Q: What does PBE give for Hf2GeSn (R3m)?
A: The volume is 23 Å³/atom.

Task: estimate the MACE-MPA-0+D3(BJ) (machine-learned potential) result for orthorhombic silicon(IV) oxide (Cmce, No. 64) (+0.5% uniaxial deformation along [010]).
Answer: volume 17 Å³/atom
As measured, unstrained SiO2 (P3221) has a volume of 12.55 Å³/atom (diffraction).